formula & space group & case & lab value & method & remark & calculated E_gap [eV] \\
\hline
InNi5 & P-62m & - & - & PBEsol+DMFT & - & 0.00 \\
Mn₆FeGaN₂ & No. 225 & - & - & vdW-DF-cx & - & 0.00 \\
LiFeHfSnO6 & R3 & - & - & DFT (r2SCAN) & not the ground state & 1.77 \\
Mn6FeGaC2 & Fm-3m & - & - & rMS-RPBEl & - & 0.00 \\
Ru3NiAl4 & Cmmm & +1.6% uniaxial strain along [001] & - & hybrid DFT (HSE06) & - & 0.00 \\
CaCr₂In₄ & No. 139 & - & - & r2SCAN+rVV10 & not the ground state & 0.00 \\
Pt3Sn & Pmmn & on the lattice of Ni3Sn & - & BLYP & - & 0.00 \\
Y3GaO6 & Cmc21 & +2.4% uniaxial strain along [100], other dimensions held & unstrained Y3GaO6 (Cmc21): band gap = 5.49 eV (powder, UV-visible absorption) & DFT (r2SCAN) & - & 4.17 \\
MoN & F-43m & - & MoN (hexagonal, ordered, P63mc): band gap = 0 eV (a metal, no gap) & MS1 & - & 0.00 \\
ZrSn₃Se₈ & No. 164 & - & - & r2SCAN+rVV10 & - & 0.52 \\
B2 TiAu & Pm-3m & at 5 GPa & - & HSEsol & - & 0.00 \\
Hf₂ZrCo & No. 36 & -1.6% uniaxial strain along [100] & - & r2SCAN-L & - & 0.00 \\
Bi₆O₈S & No. 148 & at 10 GPa & - & hybrid DFT (HSE06) & - & 2.54 \\
CsCl-type RuGa & - & +1.5% biaxial strain in the (001) plane, other dimensions held & - & hybrid DFT (HSE06) & - & 0.00 \\
TiMnPt₂ & No. 123 & - & - & WC & - & 0.00 \\
BaMg₂P₂O₈ & No. 147 & -2% biaxial strain in the (0001) plane & - & hybrid DFT (HSE06) & - & 6.78 \\
Cd2HfZrN4 & Imma & Imma order with 62% unlike pairs & - & HISS+SOC & doubtful & 0.61 \\
BaPbAu₂As₂ & No. 164 & -0.8% biaxial strain in the (11-20) plane & - & DFT (r2SCAN) & - & 0.00 \\
α-AgGaO₂ & No. 166 & - & optical gap = 2.38 eV (optical onset) & hybrid DFT (HSE06) & - & 2.04 \\
zinc blende CdSe & - & +1.6% biaxial strain in the (110) plane & unstrained CdSe (sphalerite, F-43m): band gap = 1.7 eV (300 K, direct) & WC & - & 0.30 \\
Cd₂Zn₂STe₃ & No. 160 & - & - & hybrid DFT (HSE06) & - & 0.94 \\
Ti₂MoSe₂Te₄ & No. 156 & - & - & r2SCAN+rVV10 & - & 0.00 \\
KVCl₆ & No. 216 & +2% uniaxial strain along [111], other dimensions held & - & hybrid DFT (HSE06) & - & 2.01 \\
RbCrTe₂O₈ & No. 147 & - & - & LC-ωPBE & - & 9.32 \\
CrZn & P4/nmm & spins up-down-up-down & - & DFT (r2SCAN) & - & 0.00 \\
NbWCoCu & No. 25 & - & - & DFT (PBEsol) & - & 0.00 \\
Sr2NiTaO6 & Fm-3m & - & - & HSE12 & - & 0.00 \\
Sr₂Sc₂O₅ & No. 123 & - & - & DD-RSH-CAM & - & 4.73 \\
TaTi₂S₄Se₂ & No. 156 & on the lattice of TaHf2S4Se2 & - & HSE06+D3(BJ) & - & 0.00 \\
C₇H₇IN₂S & No. 2 & at 2 GPa & - & HSE06+D3 & - & 4.01 \\
In2AsSb2P5 & I-4m2 & on the lattice of In2AsAl2P5 & - & hybrid DFT (HSE06) & - & 0.00 \\
Zn₄S₃Te & No. 160 & at 4 GPa & - & hybrid DFT (HSE06) & - & 1.27 \\